## defect chalcopyrite CdAl2Te4 [I-4]
GGA-PBEsol results
Debye temperature Θ_D from the average sound velocity: 192.0 K

## Nb2Si [P63/mmc]
r²SCAN results
density of electronic states g(E) within roughly 0.2 eV on either side of the Fermi level: 0.813 states/eV per atom
direction-averaged ω_p: 4.971 eV
Drude ħω_p (ab-plane component): 5.002 eV
bare c-axis plasma frequency ω_p,c: 4.909 eV
orientationally averaged ρλ figure of merit: 9.514 10⁻¹⁶ Ω m²
ρλ perpendicular to the c-axis: 8.586 10⁻¹⁶ Ω m²

## InCu2Sn3 [P-6m2], in the Ag3Cu2In lattice
GGA-PBEsol results
density of electronic states g(E) within roughly 0.2 eV on either side of the Fermi level: 0.371 states/eV per atom
direction-averaged ω_p: 9.076 eV
Drude ħω_p (ab-plane component): 10.05 eV
bare c-axis plasma frequency ω_p,c: 6.714 eV
orientationally averaged ρλ figure of merit: 7.657 10⁻¹⁶ Ω m²
ρλ perpendicular to the c-axis: 6.765 10⁻¹⁶ Ω m²

## RuLaBa2O6 [P-1]
PBEsol+SOC results
remark: not the ground state
total magnetic moment per atom: 0.30 Bohr magnetons per atom

## chalcopyrite CuBSe2 [I-42d], -3% uniaxial strain along [001]
PET-OMAD-S+D3(BJ) (machine-learned potential) results
volume per atom: 15.9 Å3/atom

## PtRhRuW [Pmmm]
HSE results
density of electronic states g(E) within roughly 0.2 eV on either side of the Fermi level: 0.524 states/eV per atom
Fermi velocity averaged over the Fermi surface: 5.262 10⁵ m/s

## Zn2MgSe2Te [Imm2]
r²SCAN results
lowest zone-center optical phonon frequency (negative if imaginary): 57.93 cm⁻¹
κ_l,avg (300 K): 10.05 W m-1 K-1
average lattice thermal conductivity of the isotopically pure crystal at 300 K: 10.50 W m-1 K-1

## PtSn3S4Se4 [P3m1]
r2SCAN+D3(BJ) results
lattice parameter a: 7.425 Å
unit-cell parameter c: 5.861 Å
D_calc: 5.907 g/cc
average nearest-neighbor distance: 2.522 Å

## Zn2ScLa [Fm-3m]
GGA-PBEsol results
lowest zone-center optical phonon frequency (negative if imaginary): 99.58 cm⁻¹
electron-phonon coupling constant λ: 1.117
electron mean free path at 300 K: 1.732 nm

## ScAuGe [F-43m], on the lattice of ScAuSn
M06 results
computed direct band gap: 1.156 eV

## ZnAu2SiTe4 [I-4]
HSE results
volume per atom: 29.3 Å3/atom

## GaPtRh2 [P4/mmm], in the Rh2PtSn lattice
r²SCAN results
lowest zone-center optical phonon frequency (negative if imaginary): 79.30 cm⁻¹

## ordered Na2Se0.75S0.25 [Pm-3m]
PET-OMat-S (machine-learned potential) results
aggregate shear-wave velocity V_S: 2.328 km s⁻¹
Debye temperature Θ_D from the average sound velocity: 260.1 K

## ordered ZnS0.5Te0.5 [P-4m2], -0.8% axial strain in the [001] direction
HSE results
computed energy band gap: 1.94 eV
lab value: unstrained ZnS0.5Te0.5 (alloy): band gap 2.36 eV

## ordered ZnTe0.75Se0.25 [P-43m]
r²SCAN results
volume per atom: 27.1 Å3/atom

## PtLaGe [P63/mmc]
GGA-PBEsol results
remark: doubtful
basal-plane ρ_e-ph at 300 K: 93.01 micro-ohm cm
phonon-limited resistivity along the c axis at 300 K: 140.9 micro-ohm cm
electron-phonon coupling constant λ: 1.568
electron mean free path at 300 K: 1.302 nm
lab value: PtLaGe (tetragonal LaPtSi-type, ordered ternary variant of alpha-ThSi2, I41md): electron–phonon coupling constant 0.67 (by McMillan's formula, specific heat and Tc)

## MnIn [P6/mmm], -2% uniaxial strain along [11-20]
HSE results
volume per atom: 22.5 Å3/atom

## Ag2ScGaSSe3 [P1]
r2SCAN-L results
volume per atom: 25.5 Å3/atom

## NbHf3CN3 [Immm], in the Hf3ZrCN3 lattice
r²SCAN results
average nearest-neighbor distance: 2.256 Å
avg. NN distance at the Nb site (6 neighbors): 2.304 Å

## Sc2Se2Te [Immm], biaxially strained by +1.5% in the (100) plane, cell otherwise fixed
HSE12 results
computed direct band gap: 2.456 eV

## CdLiRbS2 [P3m1]
PET-MAD-S 1.6 (machine-learned potential) results
E_f: -1.25 eV per atom

## SnIrSe4 [C2/m]
optB86b-vdW results
density of electronic states g(E) within roughly 0.2 eV on either side of the Fermi level: 0.650 states/eV per atom

## Cu4Si [I4/m], +1.5% axial strain in the [001] direction
OFR2 results
density of electronic states g(E) within roughly 0.2 eV on either side of the Fermi level: 0.262 states/eV per atom
strain energy per atom: 0.959 meV per atom
stress along the uniaxial loading direction (positive for tension): 1.730 GPa

## VNbWC3 [I4mm]
GGA-PBEsol results
density of electronic states g(E) within roughly 0.4 eV on either side of the Fermi level: 0.501 states/eV per atom
highest phonon frequency at q = 0 for the cell used in the calculation: 743.0 cm⁻¹